{"formula": "Tl3VS4", "sg": "P-43m", "case": "no spin", "xc": "DFT (r2SCAN)", "heat of formation [eV atom⁻¹]": -0.7}
{"formula": "FeCl2", "sg": "Pnnm", "observed": "FeCl2 (R-3m): volume 21.91 Å³/atom (diffraction)", "xc": "r2SCAN+U", "atomic volume [A^3/atom]": 21}
{"formula": "SrNi2Ga2", "sg": "I4/mmm", "xc": "DFT (r2SCAN)", "atomic volume [A^3/atom]": 18}
{"formula": "V2CoBe3", "sg": "R-3m", "xc": "DFT (r2SCAN)", "maximum local magnetic moment [μ_B]": 1.22, "magnetization [T]": 0.51, "absolute spin polarisation at the Fermi level [%]": 33, "lowest energy among non-FM spin configurations, referenced to FM [meV per magnetic atom]": 34}
{"formula": "Cs2MgTi5O12", "sg": "C2", "xc": "r2SCAN+rVV10", "atomic volume [A^3/atom]": 14}
{"formula": "RhAl2", "sg": "I4/mmm", "xc": "DFT (r2SCAN)", "atomic volume [A^3/atom]": 14}
{"formula": "LuWO2", "sg": "Fm-3m", "xc": "DFT (r2SCAN)", "magnetic moment per atom [Bohr magnetons per atom]": 0.2}
{"formula": "HgAu2SiTe4", "sg": "I-4", "xc": "r2SCAN+rVV10", "heat of formation [eV atom⁻¹]": -0.1}
{"formula": "Rb3K2Au4Cl", "sg": "R-3m", "xc": "DFT (r2SCAN)", "heat of formation [eV atom⁻¹]": -0.7}
{"formula": "Y4Mg2Se3S5", "sg": "Cm", "xc": "DFT (r2SCAN)", "magnetic moment per atom [Bohr magnetons per atom]": 0.0}
{"formula": "NiThI", "sg": "P-3m1", "xc": "r2SCAN+rVV10", "magnetic moment per atom [Bohr magnetons per atom]": 0.0}
{"formula": "CaVN2", "sg": "P21/m", "xc": "DFT (r2SCAN)", "theoretical density [g/cc]": 3.96, "energy relative to competing phases [meV per atom]": 85, "atomization energy per atom [eV atom⁻¹]": 5.40}